| Crystal | Space group | Case | observed | Theory | Remark | Result |
|---|---|---|---|---|---|---|
| Zr8Pb7GeO24 | P1 | - | - | DFT-PBEsol | - | cell volume per atom 14.2 Å³ per atom |
| YCoC | P42/mmc | - | - | r2SCAN+rVV10 | - | net spin moment 0.00 μ_B/atom |
| CaNiAl4 | Cmcm | (150) surface, no spin | - | DFT-r2SCAN | - | work function Φ 3.75 eV |
| Zr6ScN8 | Fm-3m | dilute Cu impurity | - | DFT-r2SCAN | - | solution enthalpy ΔH_sol of copper 2.26 eV; solution energy of Cu at the solubility limit 2.26 eV; Cu solute misfit volume ΔV 3.8 Å3; ΔH_sol(saturation) − ΔH_sol(elemental reference) 0.00 eV |
| GaBi2Se4 (0001) | R-3m | - | - | RPBE | - | E_ads of CO (RPBE) -0.01 eV |
| SnAg2Te2S | Cc | - | - | DFT-r2SCAN | - | bulk modulus K 42 GPa |
| FeAg24P7Te32 | P1 | - | - | r2SCAN+rVV10 | the magnetic order is undecided | net spin moment 0.05 μ_B/atom |
| CdIn4As4Se | R3m | - | - | DFT-r2SCAN | - | bulk modulus K 56 GPa |
| VNiLiO4 | Imma | - | - | DFT-HSE06 | - | cell volume per atom 9.8 Å³ per atom |
| β-TaON | - | - | smallest direct gap = 2.67 eV (powder, optical) | DFT-HSE06 | - | theoretical minimum direct band gap 3.38 eV |
| MoNb2Ti | Fm-3m | - | - | DFT-r2SCAN | - | E_form -0.02 eV/atom |
| ZnSb2O4 | P42/mbc | - | - | DFT-HSE06 | - | theoretical VBM–CBM gap 3.70 eV |
| IrAsSe | P213 | V_Se⁰ center, Se-rich limit | - | r2SCANh | - | E_f 4.44 eV |
| Si24Se47S | P1 | - | - | rev-vdW-DF2 | - | cell volume per atom 27.7 Å³ per atom |
| CrB-type NbB | - | - | - | r2SCAN+rVV10 | - | elongation of the Wulff polyhedron 1.03; particle flatness (Wulff model) 1.05; area fraction of the dominant facet family in the Wulff shape 35 %; Wulff-averaged surface energy 3.64 J/m2; formation energy at a particle size of 5 nm -0.540 eV/atom; equilibrium crystal shape (ECS) sphericity Ψ 0.95 |
| TiIrSi | Pnma | - | - | DFT-r2SCAN | - | αV/3 at room temperature (r2SCAN, full QHA) 7.8 ppm/°C; proportion of the positive part of the thermal expansion coefficient α at room temperature cancelled by phonons with Grüneisen parameter γ < 0, from the r2SCAN functional 0.00 % |
| TiPbTeO6 | P312 | V_O⁰ center | - | DFT-r2SCAN | - | change in net spin moment caused by a single vacancy 0.00 μ_B |
| MgBe2Se3 | Cmc21 | - | - | DD-RSH-CAM with spin-orbit coupling | - | theoretical VBM–CBM gap 4.83 eV |
| Zr16O | P3m1 | treated as non-magnetic | - | DFT-r2SCAN | - | calculated density 6.31 g/cm³; cohesive energy (E_coh) 5.81 eV/atom; N(EF) 0.819 per eV per atom |
| CrSi31O64 | C2 | - | - | DFT-r2SCAN | - | calculated density 2.34 g/cm³; energy above the lowest-energy combination of other phases 20 meV per atom; cohesive energy (E_coh) 6.41 eV/atom |
| zircon VLuO4 | - | - | - | G0W0 from r2SCAN, before the exciton | - | theoretical QP gap Eg (G₀W₀, no e–h interaction) 5.15 eV |
| HfVW | Imma | - | - | DFT-r2SCAN | - | modulus of elasticity in shear 54 GPa; elastic modulus (E) 148 GPa |
| Cd16HgMg7S24 (10-1) | Pm | - | - | DFT-r2SCAN | - | E_surf 0.47 J/m2 |
| Zn16AgTl15Li16S32 | P1 | - | - | r2SCANh | with spin-orbit coupling | energy above the lowest-energy combination of other phases 57 meV per atom |